DFT results

orthorhombic Ba4 Cl5 Sb1 in No. 71
functional: r²SCAN+D3(BJ)-ATM
minimum optical phonon frequency ω_min at the Γ point (imaginary modes negative): 36.23 1/cm
average ε∞: 3.733
long-wavelength index of refraction (isotropic average): 1.932

Zr3MnO in Pm-3m
functional: PBEsol+U
remark: doubtful
Hill-averaged shear modulus GH: 48.47 GPa
modulus of elasticity (Hill average): 129.8 GPa
elastic constant C11: 205.1 GPa
elastic constant C12: 98.75 GPa
elastic constant C44: 45.58 GPa
Poisson's ratio (Hill): 0.339

trigonal Bi2 Ca2 Sr1 in No. 164
functional: PET-OMat-S+D3(BJ) (machine-learned potential)
bulk modulus B: 29 GPa

chalcopyrite ZnSiP2 in I-42d
functional: r2SCAN
unit-cell edge length a: 5.373 angstrom
c: 10.46 angstrom
calculated density: 3.420 g/cm^3
mean nearest-neighbour (NN) spacing: 2.280 angstrom
measured: a = 5.4, c = 10.44 Å, density 3.39 g/cm³ (X-ray)

rhombohedral Be1 Hg4 S1 Se4 in No. 160
functional: MACE-MPA-0 (machine-learned potential)
heat of formation: -0.23 eV/atom

tetragonal Ag1 Cu1 Hg1 Pb1 Te4 in No. 82, constrained to the AgCuHgGeTe4 lattice
functional: r2SCAN
minimum optical phonon frequency ω_min at the Γ point (imaginary modes negative): 13.98 1/cm

rhombohedral Si1 V5 in No. 166
functional: PBEsol
remark: doubtful: the cells may differ in a second way, such as a distortion that only some of them made, so their differences needn't come from the stated change; without LO-TO splitting
top zone-centre optical mode: 536 1/cm

monoclinic Ag1 Au1 Cu2 In4 Ni2 in No. 8
functional: r2SCAN
mean density of states in a window of roughly ±0.4 eV centred on EF: 0.409 states/eV per atom
Hill-averaged shear modulus GH: 38.34 GPa
modulus of elasticity (Hill average): 102.7 GPa
maximum zone-centre vibrational frequency of the computational cell: 234.7 1/cm
ΔH_mix relative to CuNiAgIn2 (P3m1) and CuNiAuIn2 (P3m1): 0.758 meV per atom
Poisson's ratio (Hill): 0.340

hexagonal Au1 Sn1 Sr1 in No. 194, constrained to the BaAuSn lattice
functional: HSE06
mean density of states in a window of roughly ±0.2 eV centred on EF: 0.716 states/eV per atom

double perovskite Sr2AlNbO6
functional: LC-ωPBE
computed band gap: 10.11 eV

orthorhombic NiGe in No. 62
functional: HSE06
mean density of states in a window of roughly ±0.2 eV centred on EF: 0.196 states/eV per atom

cubic O1 Sc1 Y3 in No. 221
functional: MACE-MPA-0 (machine-learned potential)
minimum optical phonon frequency ω_min at the Γ point (imaginary modes negative): 110.9 1/cm

cubic Al1 Cl6 Na1 Rb2 in No. 225
functional: r2SCAN
V/N: 25.6 Å³ per atom

Fr5CuO2Po in P4/mmm, +1.5% uniaxial strain along [110]
functional: HSE06
computed band gap: 1.30 eV

trigonal Ge1 Lu1 Te3 in No. 162
functional: r²SCAN+D3(BJ)
computed Eg^dir: 1.264 eV

triclinic O5 V2 in No. 2, -1% axial strain in the [100] direction
functional: rVV10
minimum optical phonon frequency ω_min at the Γ point (imaginary modes negative): 74.75 1/cm